Computed values

hexagonal InCuTi4N2 (P-6m2, #187) by optPBE-vdW → formation enthalpy -1.04 eV per atom
rhombohedral AuNa3C4N4 (R3c, #161) by optB86b-vdW (remark: doubtful: it includes the strain energy of another functional's geometry) → formation enthalpy -0.12 eV per atom
orthorhombic V5Si (Cmmm, #65) by r²SCAN+rVV10 → formation enthalpy -0.29 eV per atom
CsCl-type TlLi by DFT (LDA) → formation enthalpy -0.31 eV per atom; vs measured: formation enthalpy = -53.55 kJ/mol, or -0.2775 eV/atom (293 K, quoted from Kubaschewski)
Ba2SrAs2 (P-3m1) by MACE-MPA-0 (machine-learned potential) → formation enthalpy -1.04 eV per atom
monoclinic AlGa3AsP3 (Pm, #6) by rVV10 (remark: doubtful: it includes the strain energy of another functional's geometry) → formation enthalpy -0.43 eV per atom
Cu2ZnSiSSe3 (Cm) by r²SCAN-L → formation enthalpy -0.48 eV per atom
half-Heusler SnAuMg (F-43m, #216) by RPA@r²SCAN → formation enthalpy -0.43 eV per atom
SrHfPd2 (P4/mmm) by DFT-HSE06 → formation enthalpy -0.71 eV per atom
tetragonal Cd2CaGeSi (I4mm, #107) by DFT (LDA) → formation enthalpy -0.28 eV per atom
tetragonal Ga2Hf8SiGe (P422, #89) by DFT-HSE06 → formation enthalpy -0.62 eV per atom
AgZnInS3 (Cm) by optB88-vdW → formation enthalpy -0.68 eV per atom
orthorhombic TaRb3Te2Po2 (Fmm2, #42) by DFT-r2SCAN → formation enthalpy -0.86 eV per atom
rhombohedral potassium calcium iodide (R-3, #148) by r²SCAN+rVV10 → formation enthalpy -2.01 eV per atom
tetragonal Ga2Zn2Y (I4/mmm, #139) by DFT-r2SCAN → formation enthalpy -0.48 eV per atom
In6TeS12 (R-3) by PET-OMat-S (machine-learned potential) (remark: doubtful: it relaxed to a cell whose proportions differ from the given one's by over 8%) → formation enthalpy -0.28 eV per atom
triclinic B5P2AsBiSb (P1, #1) by DFT-PBEsol → formation enthalpy 0.11 eV per atom
tetragonal RhNb3 (P4/mmm, #123) by DFT (LDA) → formation enthalpy -0.23 eV per atom
orthorhombic AlGa3P2As2 (Amm2, #38) by r²SCAN+D3(BJ)-ATM (remark: doubtful: it includes the strain energy of another functional's geometry) → formation enthalpy -0.52 eV per atom
orthorhombic Al5Hf (Cmmm, #65) by DFT-PBEsol → formation enthalpy -0.21 eV per atom
tetragonal Cd2Au5Ag (I4/mmm, #139) by DFT-PBEsol → formation enthalpy -0.14 eV per atom
trigonal HgB2Si8N8 (P-3m1, #164) by DFT (LDA) → formation enthalpy 0.99 eV per atom
CaLa2Mg (P4/mmm) by DFT-HSE06 (remark: doubtful: it includes the strain energy of another functional's geometry) → formation enthalpy -0.04 eV per atom
double perovskite LiBa2ReO6 (Fm-3m) by RPA@r²SCAN → formation enthalpy -2.55 eV per atom